Within GGA-PBEsol, PbAg2GeO4 (I222) (at 4 GPa) is found to have a theoretical lowest direct band-gap energy E_dir of 1.077 eV.
Within r²SCAN, strontium tungsten oxide (Sr3WO6) (C2/m, No. 12) (biaxially strained by -1% in the (010) plane) is found to have a theoretical lowest direct band-gap energy E_dir of 3.583 eV.
Within HSE, lithium vanadium selenide (LiVSe2) (R3m, No. 160) (+1.5% equibiaxial strain in (0001), other strain components zero) is found to have a theoretical lowest direct band-gap energy E_dir of 0.737 eV, a directionally averaged hole effective mass (harmonic mean) of 1.189 mₑ, an E_strain of 4.567 meV atom⁻¹ and a mean biaxial stress (tension positive) of 2.865 GPa.
copper mercury aluminum selenide (CuHg2AlSe4) (I-42m, No. 121) was studied in HSE, where its theoretical lowest direct band-gap energy E_dir equals 0.848 eV.
Within r²SCAN+SOC, Hf3 S5 Se5 Ti2 (Cm, No. 8) (biaxially strained by -1% in the (010) plane) (remark: doubtful: the gap is so narrow that the bands may be crossed or inverted) is found to have a theoretical lowest direct band-gap energy E_dir of 0.121 eV.
Within evGW0@r²SCAN, Br6 Ca1 Ge1 (Fm-3m, No. 225) is found to have a theoretical lowest direct band-gap energy E_dir of 2.392 eV.
magnesium beryllium zinc sulfide (MgBeZn4S6) (Cm, No. 8) (+2% strain applied along the [100] axis) was studied in GGA-PBEsol, where its theoretical lowest direct band-gap energy E_dir equals 2.566 eV.
Experimentally, unstrained Ta2O5 (Amm2) has a band gap of 4.0 eV (powder, diffuse reflectance). Within HSE, B-Ta2O5 (C2/c) (+0.5% biaxial strain in the (001) plane) is found to have a theoretical lowest direct band-gap energy E_dir of 4.806 eV, an E_strain of 0.442 meV atom⁻¹ and a mean biaxial stress (tension positive) of 1.464 GPa.
yttrium aluminum oxide (YAlO3) (Pnma, No. 62) was studied in HSE, where its theoretical lowest direct band-gap energy E_dir equals 7.481 eV.
Within GAM, magnesium titanium oxide (Mg2TiO4) (Imma, No. 74) (pressurized to 4 GPa) is found to have a theoretical lowest direct band-gap energy E_dir of 3.357 eV.
Within RS-DDH, sodium lead rhodium hydride (NaPbRhH6) (F-43m, No. 216) is found to have a theoretical lowest direct band-gap energy E_dir of 3.023 eV.
zinc zirconium oxide (ZnZrO3) (I4/mcm, No. 140) was studied in TPSSh, where its theoretical lowest direct band-gap energy E_dir equals 1.562 eV.
Experiment gives unstrained Mg3P2 (Ia-3) a band gap of 1.6 eV (approximate value). Within DD-PBE0, magnesium phosphide (Mg3P2) (C2/m, No. 12) (biaxially strained by -0.8% in the (001) plane) is found to have a theoretical lowest direct band-gap energy E_dir of 2.419 eV.
Within GGA-PBEsol, KSbF6 (Fm-3m) (+1% uniaxial strain along [001]) is found to have a theoretical lowest direct band-gap energy E_dir of 5.351 eV.
In the lab, ZnS (β, F-43m) shows a band gap of 3.6 eV (0 K). Within r²SCAN, rock-salt ZnS (Fm-3m) (started as rocksalt) (remark: doubtful: the gap is so narrow that the bands may be crossed or inverted) is found to have a theoretical lowest direct band-gap energy E_dir of 2.768 eV.
tantalum molybdenum oxide (Ta2MoO8) (Cmm2, No. 35) (+6.75% shear deformation between [010] and [001]) was studied in HSE06@PBE (remark: doubtful: the cells may differ in a second way, such as a distortion that only some of them made, so their differences needn't come from the stated change), where its theoretical lowest direct band-gap energy E_dir equals 3.219 eV.
Within GGA-PBEsol, Sr4Hf3O10 (I4/mmm) (+0.5% biaxial strain in the (110) plane) is found to have a theoretical lowest direct band-gap energy E_dir of 3.849 eV.
Measurements on unstrained Ag2 Ge1 S3 (Cmc21) find a smallest direct gap of 2.13 eV (powder, UV-vis diffuse reflectance). Within r²SCAN, Ag2 Ge1 S3 (Cc, No. 9) (biaxially strained by -1.5% in the (001) plane) is found to have a theoretical lowest direct band-gap energy E_dir of 0.832 eV.
When WSe2 (P63/mmc) is measured, the smallest direct gap is 1.69 eV (as the energy of the A exciton, extrapolated to 0 K, by reflectance contrast spectroscopy, on a flake 20 nm thick). Within GFN1-xTB (tight binding), tungsten selenide (WSe2) (P-6m2, No. 187) (biaxially strained by +3% in the (0001) plane) (remark: doubtful: it relaxed to a cell whose proportions differ from the given one's by over 8%) is found to have a theoretical lowest direct band-gap energy E_dir of 1.578 eV.
Within ωB97X, SO2Cl2 (Fdd2) (at 4 GPa) is found to have a theoretical lowest direct band-gap energy E_dir of 11.18 eV.
Within DFT-LDA, C14H14N4O4 (P-1, No. 2) (biaxially strained by +4.5% in the (100) plane) is found to have a theoretical lowest direct band-gap energy E_dir of 1.571 eV.
Hf1 O4 Si1 (Cmmm, No. 65) (biaxially strained by -1.2% in the (010) plane) was studied in r²SCAN, where its theoretical lowest direct band-gap energy E_dir equals 2.507 eV.
Within DD-PBE0+SOC, C2H6IN (Pbca, No. 61) is found to have a theoretical lowest direct band-gap energy E_dir of 4.946 eV.
Within TM, the Li-Th-Bi compound Li2ThBi2 (P-3m1, No. 164) is found to have a theoretical lowest direct band-gap energy E_dir of 0.880 eV.